First-principles data

At the HSE06 level, KFeS2 (space group C2/m) shows a calculated least direct gap of 2.62 eV. At the HSE06 level, Cs3As7 (space group Cmc21) shows a calculated least direct gap of 2.15 eV and a calculated band gap with spin-orbit coupling of 2.12 eV. At the HSE06 level, Ba2GaNbN4 (space group Cmc21) shows a calculated least direct gap of 3.20 eV and a density of 5.71 g/cm³. At the HSE06 level, MgHgSn2P4 (space group I-42m) shows a calculated least direct gap of 0.96 eV. At the HSE06 level, Cu3Au3Nb2Se8 (space group R3m) shows a calculated least direct gap of 1.87 eV. At the HSE06 level, Sc5Pt2Au3PbSn2Bi2 (space group Imm2) shows a calculated least direct gap of 0.51 eV, a density of 10.05 g/cm³ and an energy above competing phases of 5 meV/atom. According to HSE06, K3GaI6 (space group Cmc21) has a calculated least direct gap of 2.90 eV and a calculated band gap with spin-orbit coupling of 2.67 eV. According to HSE06, BaAgCuSiTe4 (space group P31) has a calculated least direct gap of 1.98 eV. At the HSEsol level, zinc-blende GeSi shows a calculated least direct gap of 2.66 eV, a calculated band gap with spin-orbit coupling of 0.94 eV, a density of 3.99 g/cm³ and an energy above competing phases of 13 meV/atom. When Si0.5Ge0.5 (alloy, amorphous) is measured, the optical gap is 1.43 eV (film, hydrogenated a-Si,Ge:H, about 50 at.% Ge, magnetron sputtered, Tauc plot). According to HSE06, NaMgSb (space group P4/nmm) has a calculated least direct gap of 1.71 eV. According to HSE06, CaTa2O6 (space group P-3) has a calculated least direct gap of 5.88 eV and a calculated band gap with spin-orbit coupling of 5.85 eV. In experiments on CaTa2O6 (phase not stated), the band gap is 4.0 eV. According to HSE06, Nd2Zr2O7 (space group Fd-3m) (remark: 4f levels left out) has a calculated least direct gap of 5.17 eV. According to HSE06, CaMnNCl (space group Pmmn) has a calculated least direct gap of 2.13 eV. At the HSE06 level, Tl3TmF6 (space group P21/c) (remark: 4f levels left out) shows a calculated least direct gap of 5.07 eV. At the r2SCANh level, Bi2Ti2O7 (space group P31) shows a calculated least direct gap of 3.76 eV, a calculated band gap with spin-orbit coupling of 3.60 eV, a density of 7.32 g/cm³ and an energy above competing phases of 24 meV/atom. When Bi2Ti2O7 (Fd-3m) is measured, the band gap is 3.0 eV and the band gap is 2.9 eV (powder). According to HSE06, NaGa3N3H (space group P3m1) has a calculated least direct gap of 2.36 eV, a density of 4.90 g/cm³ and an energy above competing phases of 45 meV/atom. According to HSE06, CuSc2AsSe2 (space group R3m) has a calculated least direct gap of 1.66 eV, a density of 5.09 g/cm³ and an energy above competing phases of 41 meV/atom. At the HSE06 level, LiCa7Lu2BiS4F16 (space group I4mm) shows a calculated least direct gap of 1.06 eV. According to HSE06, Li3InP2 (space group P42/nmc) has a calculated least direct gap of 1.83 eV, a calculated band gap with spin-orbit coupling of 1.81 eV, a density of 3.06 g/cm³ and an energy above competing phases of -47 meV/atom. When Li3InP2 (I41/acd) is measured, the band gap is 1.99 eV (powder, UV-Vis reflectance). At the HSE06 level, Sr3SiO5 (space group P4/ncc) shows a calculated least direct gap of 5.59 eV and a calculated band gap with spin-orbit coupling of 5.56 eV. According to HSE06, Al2CS (space group I-42d) has a calculated least direct gap of 2.52 eV. At the HSE06 level, CuSi4O8N2Cl (space group P21/m) shows a calculated least direct gap of 3.37 eV. At the HSE06 level, YNb3S6 (space group P6322) shows a calculated least direct gap of 1.58 eV. At the r²SCAN level, HeB12 (space group R-3m) shows a calculated least direct gap of 2.77 eV.